Simulation summary

## Hf5CuSn3 (P63/mcm), -2.4% uniaxial strain along [0001]
PBEsol results
mean atomic volume: 19.6 Å^3/atom

## trigonal C1 Mo1 (P3m1, trigonal)
LDA results
mean atomic volume: 11.4 Å^3/atom

## cubic C1 Ge7 Sn8 (F-43m, cubic)
PBEsol results
mean atomic volume: 26.7 Å^3/atom

## CsSn4As3 (P4/mmm)
PET-MAD-S 1.6 (machine-learned potential) results
remark: doubtful: it relaxed to a cell whose proportions differ from the given one's by over 8%
mean atomic volume: 31.9 Å^3/atom

## TlInP2 (R3m), -1% biaxial strain in the (11-20) plane
PBE results
mean atomic volume: 27.1 Å^3/atom

## monoclinic N4 Pb1 Si2 (Cc, monoclinic)
MACE-MPA-0 (machine-learned potential) results
mean atomic volume: 12.1 Å^3/atom

## tetragonal Pb2 S3 Sn1 (I4/mmm, tetragonal)
LDA results
mean atomic volume: 24.0 Å^3/atom

## TmMnB2 (Pnma)
PBE results
mean atomic volume: 12.4 Å^3/atom

## tetragonal MoB
PBEsol results
mean atomic volume: 10.2 Å^3/atom
measured: volume 10.23 Å³/atom (diffraction)

## bcc Mo
PBEsol+SOC results
mean atomic volume: 15.3 Å^3/atom
measured: volume 15.57 Å³/atom (diffraction)

## tetragonal Cu1 O6 Sc1 Zr2 (I-42m, tetragonal)
SevenNet-l3i5 (machine-learned potential) results
mean atomic volume: 12.8 Å^3/atom

## monoclinic Ge2 Ni1 Pt3 Si2 (Pm, monoclinic), -2.4% biaxial strain parallel to (001)
PET-OMat-S (machine-learned potential) results
mean atomic volume: 15.0 Å^3/atom

## MgZnO2 (R3m), at 8 GPa
rigid-ion Morse (force field) results
mean atomic volume: 11.3 Å^3/atom

## trigonal ordered In0.5Ga0.25Al0.25N (P3m1, trigonal)
PET-MAD-S 1.6 (machine-learned potential) results
mean atomic volume: 13.2 Å^3/atom

## orthorhombic O3 Sr1 Zr1 (Amm2, orthorhombic)
rigid-ion Morse (force field) results
remark: doubtful
mean atomic volume: 14.4 Å^3/atom
measured: O3 Sr1 Zr1 (Pnma): volume 13.79 Å³/atom (diffraction)

## tetragonal Al4 Ba1 (I4/mmm, tetragonal), -1.5% biaxial strain parallel to (100)
PBE results
mean atomic volume: 23.3 Å^3/atom

## rhombohedral Hf1 N1 O1 Ti1 (R3m, rhombohedral)
PBE results
mean atomic volume: 10.9 Å^3/atom

## orthorhombic La3 Ni1 O6 (Cmc21, orthorhombic)
PBE+U results
mean atomic volume: 15.9 Å^3/atom

## monoclinic S3 Sb2 (C2/m, monoclinic), uniaxially strained by -1.5% along [100]
revPBE+D3(BJ) results
mean atomic volume: 22.3 Å^3/atom
measured: unstrained S3 Sb2 (Pnma): volume 24.33 Å³/atom (225 K, diffraction)

## trigonal Mg3 S1 Se1 Te1 (P3m1, trigonal)
CHGNet 0.3.0 (machine-learned potential) results
mean atomic volume: 27.8 Å^3/atom

## hexagonal La2 Si3 Y2 (P-6m2, hexagonal), under 4.5 GPa
PET-OMAD-S (machine-learned potential) results
mean atomic volume: 28.3 Å^3/atom

## tetragonal ordered Hf0.25Ti0.25Zr0.5O2 (I-42m, tetragonal), uniaxially strained by +0.75% along [001]
r2SCAN results
mean atomic volume: 11.0 Å^3/atom

## rock-salt CrN (Fm-3m, cubic)
LDA results
remark: not the ground state
mean atomic volume: 7.9 Å^3/atom
measured: volume 8.92 Å³/atom (diffraction)

## hcp Cd
PBEsol results
mean atomic volume: 21.4 Å^3/atom
measured: volume 21.59 Å³/atom (diffraction)

## CuNb (Cmcm)
PBEsol results
mean atomic volume: 14.5 Å^3/atom

## trigonal C3 Hf2 V1 (P-3m1, trigonal)
SevenNet-l3i5 (machine-learned potential) results
mean atomic volume: 11.4 Å^3/atom

## GaAlInN3 (P3m1)
r2SCAN results
mean atomic volume: 10.1 Å^3/atom

## Si5C4Sn (R3m), at 15 GPa
MACE-MPA-0 (machine-learned potential) results
mean atomic volume: 11.7 Å^3/atom

## hexagonal ordered Ni2Ge0.5Sn0.5 (P-6m2, hexagonal), under 7.5 GPa
AM05 results
mean atomic volume: 12.1 Å^3/atom

## tetragonal ordered W0.5Mo0.5VO5 (P-4, tetragonal), uniaxially strained by -1% along [100]
PBEsol results
mean atomic volume: 13.3 Å^3/atom

## monoclinic Al2 As4 Ga4 P1 Sb1 (C2, monoclinic), -2% biaxial strain parallel to (001)
GFN1-xTB (tight binding) results
mean atomic volume: 23.3 Å^3/atom

## PtS (P42/mmc)
PBEsol results
mean atomic volume: 18.3 Å^3/atom
measured: volume 18.36 Å³/atom (diffraction)